Computed values

1. Ga5 In1 N6 in Cm, neutral In on the Ga site (site 5 of 5), supercell of 36 atoms: HSE06@PBE calculated width of the largest electronic gap close to E_F 2.400 eV, calculated gap between the highest occupied and lowest unoccupied levels 2.400 eV
2. thallium tetrafluoroaluminate in P4/mmm, O-for-F substitution (1-fold site), 6.25% O substitution: DFT (PBEsol) calculated width of the largest electronic gap close to E_F 3.190 eV, calculated gap between the highest occupied and lowest unoccupied levels 0.000 eV
3. benitoite-type BaTiSi3O9, neutral Ti on the Si site, supercell of 28 atoms: r2SCANh calculated width of the largest electronic gap close to E_F 4.613 eV, calculated gap between the highest occupied and lowest unoccupied levels 4.613 eV
4. Mn1 Rb2 S2 in Ibam: HSE06 hybrid DFT calculated width of the largest electronic gap close to E_F 2.801 eV, calculated gap between the highest occupied and lowest unoccupied levels 2.801 eV, max. atomic spin moment m_s 4.431 Bohr magnetons
5. S5 Se1 Sn3 in Cm: r2SCAN+D3(BJ) calculated width of the largest electronic gap close to E_F 1.348 eV, calculated gap between the highest occupied and lowest unoccupied levels 1.348 eV
6. Al3 Ga2 In3 N8 in Pm, C-for-N substitution (site 5 of 8), 12.5% C substitution: HSE06 hybrid DFT (remark: doubtful) calculated width of the largest electronic gap close to E_F 0.477 eV, net spin magnetic moment per cell 0.000 Bohr magnetons, max. atomic spin moment m_s 0.000 Bohr magnetons
7. Br1 F1 Na2 in P4/mmm: DFT-LDA calculated width of the largest electronic gap close to E_F 4.243 eV, calculated gap between the highest occupied and lowest unoccupied levels 4.243 eV
8. Al3 Ga1 O6 in R3, Zn-for-Ga substitution, 1/4 substitution: DFT (PBEsol) calculated width of the largest electronic gap close to E_F 4.569 eV, calculated gap between the highest occupied and lowest unoccupied levels 0.000 eV [experimental value: Al3 Ga1 O6 (alloy, R-3c): band gap = 7.88 eV (film, XPS energy-loss onset)]
9. As1 Ca1 I1 Mg1 in Pmm2, Ge-for-As substitution, 1/8 substitution: DFT (PBEsol) calculated width of the largest electronic gap close to E_F 0.515 eV, calculated gap between the highest occupied and lowest unoccupied levels 0.515 eV
10. β-trisilicon tetranitride in P6_3/m: HSE06@PBE calculated width of the largest electronic gap close to E_F 5.796 eV, calculated gap between the highest occupied and lowest unoccupied levels 5.796 eV [experimental value: Si3N4 (amorphous): band gap = 5.0 eV (298 K)]
11. Al1 N4 Sc3 in C2/m, neutral vacancy on the N sublattice (next to 1 Al and 5 Sc), supercell of 32 atoms: r2SCAN meta-GGA calculated width of the largest electronic gap close to E_F 0.591 eV, calculated gap between the highest occupied and lowest unoccupied levels 0.000 eV
12. Br2 Cs1 Ge1 I1 in Pm, neutral Br on the I site, supercell of 30 atoms: DFT (PBE) calculated width of the largest electronic gap close to E_F 0.531 eV, calculated gap between the highest occupied and lowest unoccupied levels 0.531 eV
13. Bi2 Se1 Te2, neutral Te on the Se site in a sheet, -1% in-plane biaxial strain, 35-atom supercell: HSE06 hybrid DFT calculated width of the largest electronic gap close to E_F 1.498 eV, calculated gap between the highest occupied and lowest unoccupied levels 1.498 eV
14. corundum-type gallium sesquioxide, Al-for-Ga substitution, 1/16 substitution: HSE06@PBE calculated width of the largest electronic gap close to E_F 4.161 eV, calculated gap between the highest occupied and lowest unoccupied levels 4.161 eV [experimental value: undoped Ga2O3 (α, corundum, R-3c): band gap = 5.1 eV]
15. GaBAsSb in R3m: HSE06@PBE calculated width of the largest electronic gap close to E_F 1.257 eV, calculated gap between the highest occupied and lowest unoccupied levels 1.257 eV
16. rock-salt InN in Fm-3m: r2SCAN meta-GGA calculated width of the largest electronic gap close to E_F 0.426 eV, calculated gap between the highest occupied and lowest unoccupied levels 0.426 eV [experimental value: InN (wurtzite, P63mc): band gap = 0.7 eV (298 K, approximate)]
17. Al1 Ga1 Ge2 Li2 in R3m: HSE03 calculated width of the largest electronic gap close to E_F 0.373 eV, calculated gap between the highest occupied and lowest unoccupied levels 0.373 eV
18. germanium carbide in P-6m2: GFN1-xTB (tight binding) calculated width of the largest electronic gap close to E_F 1.045 eV, calculated gap between the highest occupied and lowest unoccupied levels 1.045 eV
19. AlN in F-43m: HSEsol calculated width of the largest electronic gap close to E_F 4.488 eV, calculated gap between the highest occupied and lowest unoccupied levels 4.488 eV [experimental value: band gap = 5.34 eV (zincblende)]
20. M'-type yttrium orthotantalate, neutral H at an interstitial site, supercell of 24 atoms: DFT (PBE) calculated width of the largest electronic gap close to E_F 3.549 eV, calculated gap between the highest occupied and lowest unoccupied levels 0.352 eV [experimental value: YTaO4 (P2/c): optical gap = 5.1 eV (at an unstated temperature, from absorption and luminescence, on a powder)]
21. Ge2 N4 Si1 in I-42d: DFT (PBE) calculated width of the largest electronic gap close to E_F 2.669 eV, calculated gap between the highest occupied and lowest unoccupied levels 2.669 eV
22. inverse spinel MgGa2O4 in Imma: HSE06@PBE calculated width of the largest electronic gap close to E_F 4.473 eV, calculated gap between the highest occupied and lowest unoccupied levels 4.473 eV
23. BN in Fmm2, neutral H interstitial, 24-atom cell: rev-vdW-DF2 (remark: doubtful: the moment doesn't fit the electron count, so bands are partly filled on this k-mesh) calculated width of the largest electronic gap close to E_F 3.137 eV, calculated gap between the highest occupied and lowest unoccupied levels 0.000 eV [experimental value: undoped BN (hexagonal, P63/mmc): band gap = 6.4 eV (approximate)]
24. 4H-SnS2 in P63mc, As substituting for S (site 1 of 2), 1 in 16: HSEsol calculated width of the largest electronic gap close to E_F 0.428 eV, calculated gap between the highest occupied and lowest unoccupied levels 0.000 eV, net spin magnetic moment per cell 1 Bohr magnetons, max. atomic spin moment m_s 0.279 Bohr magnetons [experimental value: undoped SnS2 (4-layer polytype, P63mc): band gap = 2.22 eV (optical absorption)]
25. Al5 Ga1 P6 in C222, S-for-P substitution (next to 4 Al), 1/12 substitution: DFT (PBEsol) calculated width of the largest electronic gap close to E_F 1.430 eV, calculated gap between the highest occupied and lowest unoccupied levels 0.000 eV
26. SiGe5C6 in P31m, Al substituting for Ge (site 2 of 3), 20% Al: mBJ calculated width of the largest electronic gap close to E_F 0.717 eV, calculated gap between the highest occupied and lowest unoccupied levels 0.000 eV
27. Mg2 S1 Se1 in Cm: HSE06@PBE calculated width of the largest electronic gap close to E_F 3.855 eV, calculated gap between the highest occupied and lowest unoccupied levels 3.855 eV
28. As1 In3 P2 in Imm2: SCAN calculated width of the largest electronic gap close to E_F 0.530 eV, calculated gap between the highest occupied and lowest unoccupied levels 0.530 eV
29. C2 Si1 Ti1 in P3m1: r2SCAN meta-GGA calculated width of the largest electronic gap close to E_F 1.048 eV, calculated gap between the highest occupied and lowest unoccupied levels 1.048 eV
30. hafnium zirconate in P-4m2: PBE0@PBE calculated width of the largest electronic gap close to E_F 7.000 eV, calculated gap between the highest occupied and lowest unoccupied levels 7.000 eV
31. Ag1 Cl2 Li1 in P3m1, neutral Cl on the Li site, supercell of 36 atoms: HSE06@PBE calculated width of the largest electronic gap close to E_F 2.838 eV, calculated gap between the highest occupied and lowest unoccupied levels 1.009 eV
32. O2 Pb1 S1 Ti1 in P4mm, neutral vacancy on the Pb sublattice, supercell of 30 atoms: DFT (PBE) calculated width of the largest electronic gap close to E_F 1.193 eV, calculated gap between the highest occupied and lowest unoccupied levels 0.000 eV